Computed values

Compound  Space group  System  Method  Remark  Result  lab value
CaCoO8S2  No. 12  -  r²SCAN  -  maximum atom-resolved spin moment 2.729 μ_B  -
O2STm2  No. 164  -  SCAN+rVV10  -  maximum atom-resolved spin moment 1.962 μ_B  -
CoCu3Sc4  No. 123  -3.6% biaxial strain in the (001) plane, other dimensions held  LDA  doubtful  maximum atom-resolved spin moment 0.000 μ_B; strain energy per atom 33.71 meV per atom  -
AlNa2NiO4  No. 10  at 2 GPa  PBEsol+SOC  not the ground state  maximum atom-resolved spin moment 0.760 μ_B; max. abs. orbital moment on a single atom 0.042 μ_B  -
BiMn2Na3O6  No. 5  -  PBEsol+SOC  -  maximum atom-resolved spin moment 3.487 μ_B; max. abs. orbital moment on a single atom 0.001 μ_B  -
K2MnF4  Fmmm  -  LDA  -  maximum atom-resolved spin moment 4.775 μ_B  K2MnF4 (tetragonal, I4/mmm): ordered moment = 4.5 μB (for Mn, neutron diffraction)
Cs2I6NaV  No. 164  +1.5% shear strain between [1-100] and [0001]  r²SCAN  -  maximum atom-resolved spin moment 2.048 μ_B; shear component of the stress tensor 0.016 GPa  -
Mn2PbSTe2  No. 44  -  HSE06  not the ground state  maximum atom-resolved spin moment 4.518 μ_B  -
CrCsTe2  No. 160  +0.5% biaxial strain in the (0001) plane  HSE06  -  maximum atom-resolved spin moment 3.366 μ_B  -
NaSe2Tb  No. 166  -3% biaxial strain in the (11-20) plane  HSE06  -  maximum atom-resolved spin moment 5.903 μ_B  -
O8U3  No. 65  +1.5% biaxial strain in the (010) plane  PBEsol+U  -  maximum atom-resolved spin moment 1.061 μ_B  -
AsFeO4  No. 88  at 6 GPa  r2SCAN+rVV10  -  maximum atom-resolved spin moment 4.098 μ_B  AsFeO4 (P21/c) at ambient pressure: ordered moment = 4.01 μB (for Fe, 4.2 K, time-of-flight neutron powder diffraction)